Experiment gives SiO2 (P3221) a volume of 12.56 Å³/atom (diffraction). According to Vashishta (force field), SiO2 (space group P21) has an atomic volume of 14.4 Å3/atom.